compound & symmetry & case & method & remark & result & measured \\
\hline
C5FeO5 & C2/c & +2.4% biaxial strain in the (100) plane & r2SCAN+rVV10 & - & cell volume per atom 15.3 Å^3/atom & unstrained C5FeO5 (C2/c): volume 16.01 Å³/atom (diffraction) \\
C₆H₂F₄O₂ & P2₁/c & - & HSE06+D3 & - & calculated band-gap energy 4.32 eV & - \\
ZrTi₃Te₈ & R3̄m & - & r2SCAN+rVV10 & - & E_form -0.87 eV per atom & - \\
Hg₂Zn₃SSe₄ & R3m & - & r2SCAN & - & average electron effective mass 0.06 m_e & - \\
ZrAuSn & Pnma & - & MS-B86bl & - & density of states within about 0.4 eV of the Fermi energy 0.440 states/eV per atom & - \\
CaNi₂GeSi & P4/nmm & - & PBEsol & without LO-TO splitting & highest optical phonon frequency at Γ 346 cm⁻¹ & - \\
CoCu₃ & Pm3̄m & - & PBEsol & - & cell volume per atom 11.1 Å^3/atom & - \\
Li2BaCrO4 & I-42m & - & OFR2 & - & harmonic mean of the directional hole effective masses 2.574 m_e; maximum local spin moment 1.746 Bohr magnetons & - \\
La8AsP3Sb4 & I4/mmm & - & MACE-MPA-0 (machine-learned potential) & - & elastic tensor component C44 28.51 GPa; νH 0.229; aggregate compressional wave velocity VP 4.321 km/s; polycrystalline transverse sound velocity 2.560 km/s; Debye temperature ΘD from the average sound velocity 266.4 K & - \\
NiTe₂O₆F₂ & P3̄ & - & PBEsol+DMFT & - & largest persistent d-electron local moment in the paramagnet 1.840 Bohr magnetons; largest instantaneous d-electron local moment 1.893 Bohr magnetons & - \\
C12H10Cl2HgN2O4 & P-1 & - & r2SCAN+D3(BJ)-ATM & - & average electron effective mass 5.61 m_e & - \\
PtIn₂ & I4/mcm & - & HSE06 & - & density of states within about 0.4 eV of the Fermi energy 0.339 states/eV per atom & - \\
HfSn₂PtS₈ & P2/m & - & SCAN+rVV10 & doubtful & average electron effective mass 0.86 m_e & - \\
TaRu₂Al₂Ge & I4/mmm & - & PET-OMat-S (machine-learned potential) & - & cell volume per atom 14.7 Å^3/atom & - \\
Ge₂TeS₃ & C2 & uniaxial ε_[010] = +1%, ε⊥ = 0 & PBEsol & - & optical transition energy (median) 4.495 eV; elastic strain energy 0.166 meV atom⁻¹; σ_uniaxial (tensile > 0) 0.399 GPa & - \\
Mo₇Al & Fm3̄m & - & EAM (force field) & - & K0 125 GPa & - \\
Sc₅SiTe₄ & I4/m & - & vdW-DF3-opt1 & doubtful: it includes the strain energy of another functional's geometry & E_form -1.14 eV per atom & - \\
CuSn3O4 & P4mm & -2% biaxial strain in the (001) plane & r2SCAN+rVV10 & - & ε⊥ (normal to the (001) plane) 1.586 % & - \\
Nb₅Zn & P4/mmm & - & LDA & - & density of states within about 0.2 eV of the Fermi energy 1.039 states/eV per atom & - \\
Ir₂AgZn₅ & I4/mmm & uniaxial ε_[100] = +1%, ε⊥ = 0 & MS0 & - & density of states within about 0.2 eV of the Fermi energy 0.390 states/eV per atom & - \\
AuNbN2 & R-3m & - & PBEsol & - & elastic tensor component C44 26.84 GPa; νH 0.352 & - \\
Cd₄SSe₂Te & P4̄m2 & under uniaxial strain of -1% in the [001] direction & HSE06 & - & cell volume per atom 29.5 Å^3/atom & - \\
Ti₃Co₁₃ & P6̄m2 & P = 16 GPa & SOGGA & - & density of states within about 0.4 eV of the Fermi energy 1.134 states/eV per atom; spin polarization ratio near the Fermi energy -32.53 %; maximum local spin moment 1.525 Bohr magnetons & - \\
TaAu2Pd & Pmmn & - & PBEsol & - & cell volume per atom 16.2 Å^3/atom & - \\